{"formula": "Ni4ScZn8", "sg": "I4/mmm", "xc": "PBE", "largest spin moment on one atom [μB]": 0.000}
{"formula": "LiV2O4", "sg": "Fd-3m", "experiment": "volume 10.00 Å³/atom (295 K, diffraction)", "xc": "CHGNet 0.3.0 (machine-learned potential)", "volume [Å³/atom]": 10.7}
{"formula": "indium(I) oxide", "sg": "Pn-3m", "xc": "PET-MAD-S 1.6 (machine-learned potential)", "elastic constant C11 [GPa]": 89.52, "elastic constant C12 [GPa]": 57.09, "elastic constant C44 [GPa]": -1.17}
{"formula": "Ba2O6TiZr", "sg": "Amm2", "xc": "PBEsol", "lattice constant a [Å]": 8.087, "lattice constant b [Å]": 5.850, "lattice constant c [Å]": 5.886, "density [g/cm³]": 6.079, "mean distance to the nearest neighbour [Å]": 2.126, "shortest distance from O to its first shell of neighbours [Å]": 1.846}
{"formula": "Ga3InP3Sb", "sg": "Pmm2", "case": "-2.4% axial strain in the [100] direction", "xc": "GFN1-xTB (tight binding)", "volume [Å³/atom]": 24.0}
{"formula": "Ti2HfCN2", "sg": "Imm2", "case": "+0.5% uniaxial strain along [100]", "xc": "PBE", "density of states within about 0.2 eV of the Fermi level [states/eV per atom]": 0.363}
{"formula": "rubidium hexafluorotitanate", "sg": "P-3m1", "xc": "HSE03", "theoretical band gap [eV]": 6.64}
{"formula": "NbSe4Y", "sg": "P-6m2", "xc": "optB88-vdW", "volume [Å³/atom]": 25.5}